DFT results

Crystal & Symmetry & System & experiment & Theory & Theoretical energy band gap [eV] \\
\hline
ordered InTe0.5Se0.25S0.25 & P3m1, No. 156 & - & - & HSE06@PBE & 0.22 \\
Ni2Mn & P-3m1, No. 164 & - & - & LDA & 0.00 \\
CuNaSe & P4/nmm, No. 129 & +0.8% biaxial strain in the (110) plane & - & mBJ & 1.29 \\
Hf2NiCu & Amm2 & +1.6% biaxial strain in the (010) plane, other dimensions held & - & PBE & 0.00 \\
ordered InSb0.5As0.5 & P-4m2, No. 115 & - & InSb0.5As0.5 (alloy, zinc blende, F-43m): band gap 0.11 eV (film, 5 K, magneto-infrared transmission) & PBEsol & 0.00 \\
GeBiSb3Te7 & P3m1, No. 156 & - & - & HSE03 & 0.60 \\
MgSiN2 & R3m, No. 160 & - & MgSiN2 (wurtzite-type superstructure, orthorhombic, Pna21): band gap 5.6 eV (powder, X-ray absorption and emission spectroscopy) & GW (G0W0@PBEsol) & 2.95 \\
AgBiO2 & P6_3/mmc, No. 194 & - & - & r2SCAN & 0.96 \\
ZnGeBr6 & - & two-dimensional crystal, on the lattice of CdGeBr6 & - & GLLB-SC & 2.92 \\
ordered In0.125Ga0.75Sc0.125N & P-42m, No. 111 & on the lattice of InGa6AlN8 & - & LDA & 1.77 \\
In3Ru & P4_2/mnm, No. 136 & +1.5% uniaxial strain along [001] & - & HSE06@PBE & 0.67 \\
ordered LiTa0.5Nb0.5O3 & R3, No. 146 & +2% biaxial strain in the (0001) plane, other dimensions held & - & HSE06@PBE & 5.37 \\
LiCdH2 & P4/mmm & at 10 GPa & - & r2SCAN & 0.00 \\
HfPbO2S & P4/mmm, No. 123 & at 10 GPa & - & HSE06@PBE & 1.81 \\
ordered LiGaSe1.5Te0.5 & R3m, No. 160 & - & - & optB88-vdW & 0.00 \\
Cu2O & Pn-3m, No. 224 & +2.4% biaxial strain in the (110) plane, other dimensions held & unstrained Cu2O (cubic, Pn-3m): band gap 2.17 eV (298 K) & PBE0 & 2.70 \\